Simulation summary

- Cu₄Ni₃Co₃ in P3m1, #156, Ir atom occupying a Co lattice site (next to 9 Co and 3 Cu), dopant: Ir, 11.1%: r²SCAN density of states within about 0.4 eV of the Fermi energy 0.721 states/eV per atom, maximum atom-resolved spin moment 2.015 Bohr magnetons
- Al₃GaSb₄ in Amm2, #38, Te atom occupying a Sb lattice site (next to 4 Al), substitution level 1/16: GAM (remark: doubtful: it includes the strain energy of another functional's geometry) ΔE_sub 0.64 eV
- NpO₂F₂ in R-3m, #166, ultrathin sheet, 2 ML: HSE06+D3(BJ) ionization potential (IP) 9.63 eV
- Ta₂Bi₄O₁₁ in P-1, #2, Cd atom occupying a Bi lattice site (site 3 of 4), substitution level 1/8: MS1 total spin magnetic moment of the cell 0.999 Bohr magnetons, maximum atom-resolved spin moment 0.181 Bohr magnetons
- GaIr₃Y₂Si₄ in C222, #21, Pb atom occupying a Si lattice site (site 3 of 3), substitution level 1/12: TM (remark: doubtful: it includes the strain energy of another functional's geometry) ΔE_sub 1.92 eV
- AlAu₄Sc₂Mg in R-3m, #166, neutral Sc vacancy, 32-atom cell, μi = μi(pure element): PET-MAD-S 1.6 (machine-learned potential) defect formation enthalpy ΔHf 2.51 eV
- AgAu3Cu2Ga4 in Amm2: r²SCAN heat of formation -0.05 eV/atom
- Zr₂Lu₂O₇(110) surface in C2/m, #12, 10.9 Å thick: r²SCAN ionization potential (IP) 6.82 eV
- AlCl₃, Sn atom occupying an Al lattice site in a sheet, substitution level 1/8: PET-OMat-S+D3(BJ) (machine-learned potential) ΔE_sub 2.97 eV
- TiHf₂Si₂(101) surface in P4/mbm, #127, 11.3 Å thick: r²SCAN vacuum work function 3.75 eV
- KLi2SbSe4 in I-42m, (100) surface, 7.0 Å film: mBEEF (remark: doubtful: it includes the strain energy of another functional's geometry) γ_surf 0.22 J m⁻²
- Zr3CN2 in P-6m2, O substituting for N (site 1 of 2), 1 in 12: LDA (remark: doubtful: the average over energy may be far from the value at the Fermi level itself, and can even change the other way) density of states within about 0.4 eV of the Fermi energy 0.268 states/eV per atom
- SnNi₂Zr in P6₃/mmc, #194: GGA-PBEsol elastic stiffness coefficient c33 245.5 GPa, elastic stiffness coefficient c44 72.04 GPa, Voigt-Reuss-Hill Poisson ratio ν_VRH 0.308, longitudinal sound velocity vl (polycrystalline) 5.429 km s⁻¹, transverse wave speed cT in a polycrystalline solid 2.861 km s⁻¹, Debye temperature derived from elastic moduli 381.5 K; vs experimental value: SnNi2Zr (Fm-3m): Debye temperature 318 K (calorimetric, low-temperature specific heat)
- ZrTi2Fe3 in P4/mmm, (110) surface, 8.4 Å film: GGA-PBEsol density of states within about 0.2 eV of the Fermi energy 0.905 states/eV per atom, spin polarisation near the Fermi level -35.80 %, maximum atom-resolved spin moment 1.290 Bohr magnetons
- BiAuBaSe₃(100) surface in P2₁/m, #11, 8.4 Å thick: vdW-DF-cx (remark: doubtful: it includes the strain energy of another functional's geometry) γ_surf 0.65 J m⁻²
- NiCoCaGe₂ in I-4m2, #119: GGA-PBEsol density of states within about 0.4 eV of the Fermi energy 0.651 states/eV per atom, spin polarisation near the Fermi level 2.06 %, maximum atom-resolved spin moment 0.513 Bohr magnetons
- InZnZr₄C₂ in Amm2, #38: r²SCAN unit-cell parameter a 14.73 Å, unit cell dimension b 3.338 Å, c 5.784 Å, crystal density 6.647 g cm⁻³, avg. NN distance rNN 2.498 Å, mean nearest-neighbour (NN) distance of indium for a coordination number of 12 3.260 Å
- Al₁₁FeLa in P-1, #2, neutral La on the Al site (next to 8 Al and 1 Fe), 26-atom cell, μi = μi(pure element): HSE (remark: doubtful: it includes the strain energy of another functional's geometry) defect formation enthalpy ΔHf 1.81 eV
- SnSrTeO₆ in P312, #149, Nb atom occupying a Sn lattice site, substitution level 1/6: r2SCAN0 calculated widest DOS gap near the Fermi level EF 3.542 eV, calculated ε(lowest unoccupied) − ε(highest occupied) 2.405 eV, total spin magnetic moment of the cell 1 Bohr magnetons, maximum atom-resolved spin moment 0.550 Bohr magnetons
- Ga₂Ba₃GeSi in C2/c, #15: r²SCAN density of states within about 0.4 eV of the Fermi energy 0.387 states/eV per atom
- Hf2TaTe6 in C2/m, sheet, 2 layers: r2SCAN+D3(BJ) vacuum work function 4.65 eV
- Cd₂SSe(110) surface in I-42d, #122, 6.3 Å thick: HSE calculated Eg (direct) 2.499 eV
- wolframite-type TaGaO₄, Co atom occupying a Ga lattice site, substitution level 1/4: r²SCAN calculated widest DOS gap near the Fermi level EF 1.941 eV, calculated ε(lowest unoccupied) − ε(highest occupied) 1.941 eV; vs experimental value: undoped TaGaO4 (P2/c): band gap 4.61 eV (powder, diffuse reflectance)
- rhombohedral TiBaO₃, Cr atom occupying a Ti lattice site, substitution level 1/9: r²SCAN unit-cell parameter a 5.666 Å, c 6.975 Å, ⟨dNN⟩ (dopant site, 6-fold coordination) 1.982 Å, relative change in mean atomic volume -0.730 %